Computed values

crystal; space group; system; theory; remark; result; lab value
TiZrZn2; P4mm; -; PET-OMAD-S (machine-learned potential); -; "elastic constant C44 74.96 GPa; Poisson's ratio (Hill average) 0.298; longitudinal speed of sound in a polycrystal 4.886 km/s; transverse speed of sound in a polycrystal 2.619 km/s; elastic Debye temperature 341.5 K"; -
D022 Al3Ta; -; -1% (001) biaxial strain; HISS+SOC; -; volume 15 Å³/atom; unstrained Al3Ta (I4/mmm): volume = 15.75 Å³/atom (293 K, diffraction)
ZnHg4S5; I-4m2; at the lattice parameters of Cd4ZnS5; PBE0; -; calculated smallest direct gap 1.447 eV; -
In2SbTe; P4/mmm; -; HSE06; -; "elastic constant C13 23.89 GPa; elastic constant C33 112.5 GPa; elastic constant C44 22.83 GPa; Poisson's ratio (Hill average) 0.286; longitudinal speed of sound in a polycrystal 3.567 km/s; transverse speed of sound in a polycrystal 1.953 km/s"; -
Ca4Ba3O7; Immm; -; PBEsol; -; volume 17 Å³/atom; -
InGa2Sb2; P-3m1; -; PET-OMat-S (machine-learned potential); -; bulk modulus 32 GPa; -
MgGeTe2; P63mc; -; DSH; -; calculated smallest direct gap 2.252 eV; -
AuInSn; P4/nmm; -; r²SCAN; -; formation energy -0.1 eV/atom; -
NiAuCo; I4mm; -; PET-OMat-S (machine-learned potential); -; "shear modulus (Hill average) 59.86 GPa; Young's modulus (Hill average) 160.3 GPa; elastic constant C11 261.0 GPa; elastic constant C12 113.1 GPa; elastic constant C13 139.8 GPa; elastic constant C33 194.3 GPa"; -
CaSF; C2/m; -; SOGGA; -; volume 17 Å³/atom; -
Nb3S2; I4/mmm; -; rVV10; -; volume 18 Å³/atom; -
Sc3Pd2Ga; P4/mmm; -; LDA; doubtful: the average over energy may be far from the value at the Fermi level itself, and can even change the other way; density of states within about 0.2 eV of the Fermi level 0.674 states/eV per atom; -
heazlewoodite (Ni3S2); -; -; TM; -; density of states within about 0.2 eV of the Fermi level 0.402 states/eV per atom; -
Zn2Pb3S2Se3; R3m; -; HSE06; -; formation energy -0.5 eV/atom; -
K3TeO4Cl; P-43m; -; r²SCAN; doubtful; hole mass (harmonic mean over directions) 8.160 m_e; -
Sn2FeNi9; Immm; -; LDA; -; "density of states within about 0.4 eV of the Fermi level 1.083 states/eV per atom; spin polarisation near the Fermi level -26.19 %; largest spin moment on one atom 2.946 μB"; -
Tl2Au2Se3S; Amm2; -; r²SCAN+SOC; doubtful: it includes the strain energy of another functional's geometry; formation energy -0.2 eV/atom; -
Cu3SrS4; Cmmm; -; PBEsol; -; volume 21 Å³/atom; -
Al2Ir3Sc; P4/mmm; -; LDA; -; volume 14 Å³/atom; -
Hf3CN2; P-3m1; -; HSE06; -; density of states within about 0.2 eV of the Fermi level 0.223 states/eV per atom; -
ScGeNO2; Imma; -; MACE-MPA-0+D3(BJ) (machine-learned potential); -; formation energy -1.9 eV/atom; -
SnIrSr; P4/nmm; -; r²SCAN+SOC; -; formation energy -0.5 eV/atom; -
Zr2CSb; R-3m; -; PET-OMat-S (machine-learned potential); -; volume 18 Å³/atom; -
NiB; I41/amd; -; r²SCAN; -; phonon-limited resistivity at 300 K 33 μΩ cm; NiB (Cmcm): resistivity = 50 μΩ cm (298 K)
Sn4HgS5; R-3m; -; r²SCAN; -; volume 24 Å³/atom; -
Si2SnGe; Cc; uniaxial [001] strain of -1%; LDA; -; calculated band gap 0.4 eV; -
Nb3TaC4; Pm-3m; -; rSCAN; -; volume 11 Å³/atom; -
Bi2OS2; P4/nmm; +1% biaxial strain in the (001) plane; DSH+SOC; -; calculated smallest direct gap 0.608 eV; unstrained Bi2OS2 (tetragonal layered, CeOBiS2 type, P4/nmm): band gap = 0.99 eV (powder, diffuse reflectance)
Ga2AgLa; R-3m; -; r²SCAN; without LO-TO splitting; highest zone-center phonon frequency 183 cm-1; -
LuRbS2; P63/mmc; -; r²SCAN; -; volume 26 Å³/atom; LuRbS2 (R-3m): volume = 26.25 Å³/atom (293 K, diffraction)
PtS; P42/m; -1.5% (001) biaxial strain; HISS+SOC; -; volume 17 Å³/atom; unstrained PtS (P42/mmc): volume = 18.36 Å³/atom (diffraction)
TiNH; F-43m; +4.5% shear strain between [001] and [110]; HSE06; -; "calculated smallest direct gap 1.577 eV; energy relative to the unstrained cell 1.113 meV/atom; shear stress 1.721 GPa"; -